When Mg1 O6 Ru2 (space group P4_2/mnm) is calculated with r2SCAN, the highest magnetic moment on any atom is 1.26 μB, the magnetization is 0.00 T and the energy of the lowest non-ferromagnetic order relative to the ferromagnetic state is -224 meV per magnetic atom. When Ba3 Bi4 (space group Fdd2) is calculated with r2SCAN+rVV10 (remark: without spin-orbit coupling), the calculated bandgap is 0.3 eV. When Al2 Si1 Ti1 (space group I-4m2) is calculated with r2SCAN, the formation energy per atom is -0.4 eV atom⁻¹. We ran r2SCAN on Ga2 La1 (space group P6/mmm) and found that its formation energy per atom is -0.8 eV atom⁻¹. Experimentally, it has a formation enthalpy of -207 kJ/mol (298.15 K, liquid gallium solution calorimetry). When SrAl2Ge2O8 (space group P-3) is calculated with HSE06, the net magnetic moment μ is 0.0 Bohr magnetons per atom. We ran r2SCANh on In15 Ir1 S8 Se16 (space group Cm) and found that its average volume per atom is 34 Å^3/atom. We ran r2SCAN on Ni21Ga2B6 (space group Fm-3m) and found that its average volume per atom is 10 Å^3/atom. When O5 Sr1 V2(101) surface (space group Pmmn) is calculated with r2SCAN+U, the adsorption energy of atomic hydrogen on a surface anion is -0.30 eV. We ran r2SCAN on Hf1 Nb7 O32 Si8 (space group I-42m) (remark: the magnetic order is undecided) and found that its highest magnetic moment on any atom is 0.55 μB, its magnetization is 0.02 T and its energy of the lowest non-ferromagnetic order relative to the ferromagnetic state is -11 meV per magnetic atom. When Al4 La1 Ni2 Zn1 (space group Immm) is calculated with r2SCAN, the bulk modulus B_0 is 97 GPa. We ran r2SCAN on HfFe3Co8Ga4 (space group R-3m) and found that its net magnetic moment μ is 1.0 Bohr magnetons per atom. When C2 N1 Sc1 Zr2 (space group P-3m1) (spin-restricted) is calculated with r2SCAN, the calculated bandgap is 0.0 eV. When C2 Si1 Ti4 (space group P6_3/mmc) is calculated with r2SCAN, the formation energy per atom is -0.8 eV atom⁻¹. We ran r2SCAN on As8 Fe3 Ni1(110) surface (space group P2/m) and found that its E_ads(O) from r2SCAN is 0.92 eV, its E_ads(C) from r2SCAN is 3.64 eV and its r2SCAN adsorption energy of C relative to that of O is 2.72 eV. We ran r2SCAN on Gd2 O4 Sr1(001) surface (space group Pnma) and found that its adsorption energy E_ads of NH3 on a surface metal or metalloid cation is -0.88 eV. When Zr4N3 (space group C2/m) is calculated with PBEsol, the bulk modulus B_0 is 213 GPa. We ran r2SCAN+rVV10 on O1 S1 Zn2 (space group I-42d) and found that its ρ is 4.92 g/cm³, its decomposition energy (negative if stable) is 61 meV atom⁻¹ and its cohesive energy E_c is 3.56 eV atom⁻¹. When Ba2Sn(AsO4)2 (space group R-3m) is calculated with r2SCAN, the net magnetic moment μ is 0.0 Bohr magnetons per atom. We ran PBEsol on In1 Y2 (space group P6_3/mmc) and found that its shear modulus G is 28 GPa and its elastic modulus is 73 GPa. When Ba2 Ga3 Ge1 (space group Fmmm) is calculated with r2SCAN+rVV10 (remark: 81% if the elements aren't told apart), the Wulff area fraction of the main facet family is 57 %. When Ca4ZrN4 (space group P-1) is calculated with HSE06, the calculated E_g (direct) is 2.26 eV and the calculated band gap with SOC is 2.15 eV. When CuFeSe2 (copper iron selenide) (space group P-42m) is calculated with r2SCAN, the net magnetic moment μ is 0.0 Bohr magnetons per atom. We ran r2SCAN+rVV10 on Ir1 La6 Rh3 (space group P2_1/m) and found that its net magnetic moment μ is 0.0 Bohr magnetons per atom. When BeGeP2 (space group I-42d) is calculated with DD-RSH-CAM with spin-orbit coupling, the calculated minimum direct energy gap less the fundamental gap with the dielectric-dependent range-separated hybrid DD-RSH-CAM is 0.24 eV.